Formula	Symmetry	Case	measured	Theory	Remark	Result
SiO2	C2221	+2.4% shear strain between [100] and [010]	unstrained SiO2 (rutile (stishovite), P42/mnm): highest zone-centre phonon = 967 cm⁻¹ (Raman scattering)	DFT (PBEsol)	without LO-TO splitting	highest Γ-point phonon frequency 1232 1/cm
NaInGeO$_4$	I$\bar{4}$, No. 82	-	-	r2SCAN meta-GGA	-	electron effective mass m* 0.41 mₑ
Sr2GaNbO6	I4/m	-	-	SCAN	-	cell volume per atom 12.2 Å^3/atom
CsCl-type CsBr	Pm-3m	-	band gap = 7.3 eV (CsCl type, mostly low-temperature values)	MS2	-	calculated min. direct gap 5.243 eV